DFT-r2SCAN run on TiFe2Sn (P4/mmm), in the TiFe2Al lattice finished: magnetization M = 0.0 Bohr magnetons per atom
DFT-HSE06 run on BaCrMoO6 (Cm), on the lattice of CaCrMoO6 finished: magnetization M = 0.2 Bohr magnetons per atom
rVV10 run on VTeS (P2/m), ferromagnetically ordered finished: magnetization M = 0.2 Bohr magnetons per atom
vdW-DF-C09 run on Sr2MnBr6 (R-3), on the lattice of Ca2MnBr6 finished: magnetization M = 0.6 Bohr magnetons per atom
DFT-PBEsol run on iron(II,III) sulfide (C2/m), in the Fe3Se4 lattice finished: magnetization M = 0.6 Bohr magnetons per atom [observed: unstrained Fe3S4 (Fd-3m): saturation moment per atom = 0.5343 μB (powder, 5 K, magnetometry)]
DFT-HSE06 run on chromium titanium aluminum carbide (P63/mmc), at a pressure of 20 GPa finished: magnetization M = 0.5 Bohr magnetons per atom
DFT (LDA) run on K3FeO4 (I4/mmm) finished: magnetization M = 0.6 Bohr magnetons per atom
DFT-r2SCAN run on UCu2P2O10 (C2/m), +3% biaxial strain in (010), no Poisson relaxation finished: magnetization M = 0.0 Bohr magnetons per atom
DFT-HSE06 run on CrFe2S4 (P-1) finished: magnetization M = 0.4 Bohr magnetons per atom
DFT-PBEsol run on Sc2MnRuCo4C2 (I4/mmm) finished: magnetization M = 0.3 Bohr magnetons per atom
BLYP run on MnRh2Ni6 (C2/m) finished: magnetization M = 0.7 Bohr magnetons per atom
PBEsol+SOC run on cubic perovskite strontium ferrate(IV), uud state finished: magnetization M = 0.2 Bohr magnetons per atom [observed: SrFeO3 (Pm-3m): saturation moment per atom = 0.7 μB (in a saturating field, 4 K, pulsed-field magnetization along [111])]